DFT results

In experiments on Sr2MnO4 (I4/mmm), the volume is 12.80 Å³/atom (diffraction). Sr2MnO4 (I4/mmm) was studied in DFT (PBE), where its atomic volume equals 13 Å³/atom.

When GaP (F-43m) is measured, the volume is 20.24 Å³/atom (diffraction). GaP (gallium(III) phosphide) was studied in SCAN, where its atomic volume equals 21 Å³/atom.

Within rev-vdW-DF2, ZrSeTe (R3m) is found to have an atomic volume of 28 Å³/atom.

Within PET-OMat-S (machine-learned potential), Pt3Ni3GeSi2 (I-4m2) (+1.5% biaxial strain in the (001) plane) is found to have an atomic volume of 15 Å³/atom.

Within SevenNet-l3i5 (machine-learned potential), Mg3Zn4S3Se4 (Imm2) (-4.5% biaxial strain in the (001) plane) is found to have an atomic volume of 23 Å³/atom.

Within DFT (PBE), zincblende tin monocarbide is found to have an atomic volume of 17 Å³/atom.

AgInCl4 (C2/m) was studied in PBE+D3(BJ), where its atomic volume equals 25 Å³/atom.

Within DFT (PBEsol), GaB2Al3Sb6 (P31m) is found to have an atomic volume of 25 Å³/atom.